PBEsol predicts that NaCl-type InP has an atomic volume of 20.3 A^3/atom. Experiment gives InP (F-43m) a volume of 25.03 Å³/atom (diffraction).

r2SCAN+D3(BJ) predicts that Sn₂Pt₂S₇Se (Cm, monoclinic) (ε_[100] = -3%, uniaxial) has an atomic volume of 21.4 A^3/atom.

PET-OMAD-S+D3(BJ) (machine-learned potential) gives TiSi2O6 (C2) an atomic volume of 13.8 A^3/atom.

PBEsol predicts that BiScO₃ (P3m1, trigonal) has an atomic volume of 13.6 A^3/atom. Experimentally, BiScO3 (C2) has a volume of 13.73 Å³/atom (diffraction).